DFT results

Task: estimate the optB88-vdW result for ScTaV2Re2 (space group Imm2).
Answer: volume 16 Å³/atom

Q: What does GGA-PBEsol give for Ru₄Ag₂PtNi (space group P4/mmm)?
A: The volume is 14 Å³/atom.

Task: estimate the PET-OMat-S (machine-learned potential) result for Ti₅Hf₂N₇ (space group C2/m) (C2/m chemical order, 48% hetero-pairs).
Answer: volume 10 Å³/atom

Q: What does GGA-PBEsol give for Ta₂Cl (space group C2/m)?
A: The volume is 17 Å³/atom.

Q: What does vdW-DF-cx give for Cs3PBr6 (space group Fm-3m)?
A: The volume is 39 Å³/atom.

Q: What does rigid-ion Morse (force field) give for Cr₂MgO₄ (space group I4₁/amd) (remark: doubtful)?
A: The volume is 11 Å³/atom.
As measured, it has a volume of 10.31 Å³/atom (diffraction).

Task: estimate the MACE-MPA-0 (machine-learned potential) result for Al₄CuMgO₈ (space group F-43m) (+2% uniaxial strain parallel to [001]).
Answer: volume 10 Å³/atom

Q: What does LDA give for Al3P2As (space group P3m1)?
A: The volume is 21 Å³/atom.